Within DFT-PBEsol, chalcopyrite CdGeP2 (space group I-42d) is found to have an enthalpy of formation of -0.10 eV per atom. Measurements on it find a formation enthalpy of -97.2 kJ/mol.
Within DFT-PBEsol, monoclinic PbAg7P3S12 (space group P21/c, monoclinic) is found to have an enthalpy of formation of -0.23 eV per atom.
Ti3AlC2 (space group P63/mmc) was studied in r2SCAN0 (remark: the same as without the splitting, since it is a metal in r²SCAN0), where its highest zone-center phonon frequency with LO-TO splitting equals 686 1/cm.
HoPO4 (space group I41/amd) was studied in HSE06+D3, where its enthalpy of formation equals -3.27 eV per atom. In the lab, it shows a formation enthalpy of -1972 kJ/mol (powder, 298.15 K, oxide-melt solution calorimetry).
rock-salt TiC (space group Fm-3m) was studied in revTPSS, where its unit-cell parameter a equals 4.318 angstrom. In experiments on TiC (Fm-3m), a = 4.326 Å.
beta-MnS (space group F-43m) was studied in hybrid DFT (HSE06), where its theoretical smallest direct band-gap energy Eg,dir equals 3.51 eV.
Within PET-OMAD, harmonic, on a structure that the potential relaxed and DFT didn't, rock-salt LiH is found to have a zone-centre transverse optical phonon frequency of 546 1/cm. As measured, it has a zone-centre TO phonon of 587 cm⁻¹ (7Li isotope, infrared reflectivity).
monoclinic InCdCsTe3 (space group C2/c, monoclinic) was studied in PBE+D3, where its cell volume per atom equals 40.1 Å³ per atom. Experimentally, InCdCsTe3 (C2/c) has a volume of 39.58 Å³/atom (293 K, diffraction).
half-Heusler CoZrSb (space group F-43m, cubic) was studied in vdW-DF2, where its C33 equals 211 GPa, its C44 equals 54.5 GPa and its C66 equals 54.5 GPa.
tetragonal CaC2 (space group I4/mmm, tetragonal) was studied in r2SCAN+rVV10, where its unit-cell parameter a equals 3.845 angstrom and its lattice parameter c equals 6.381 angstrom. In the lab, it shows a = 3.88, c = 6.37 Å (CaC2 I, tI6).
Within optB86b-vdW, cubic Ru4LaSb12 (space group Im-3, cubic) is found to have a unit-cell parameter a of 9.339 angstrom. In the lab, it shows a = 9.278 Å (filled skutterudite, high-pressure synthesis).
pyrite-type SiAs2 (space group Pa-3, cubic) was studied in r2SCAN-L, where its unit-cell parameter a equals 6.083 angstrom. In experiments on it, a = 6.023 Å (diffraction).
Within HSE06+D3, cubic GaMnFe2 (space group Fm-3m, cubic) (remark: in its own antiferromagnetic order) is found to have a magnetic moment per atom of 0.00 Bohr magnetons per atom.
Within r2SCANh, mixed-valence perovskite AuCsBr3 (at the r2SCAN+rVV10 geometry) is found to have a theoretical smallest direct band-gap energy Eg,dir of 0.79 eV. As measured, AuCsBr3 (I4/mmm) has a band gap of 1.6 eV.
orthorhombic InGdBa2Te5 (space group Cmc21, orthorhombic) was studied in rVV10, where its spin magnetic moment of Gd equals 6.90 Bohr magnetons.
Within vdW-DF3-opt2, Tl3VS4 (space group I-43m) is found to have a unit-cell parameter a of 7.516 angstrom. In the lab, Tl3VS4 (I-43m) shows a = 7.504 Å (diffraction).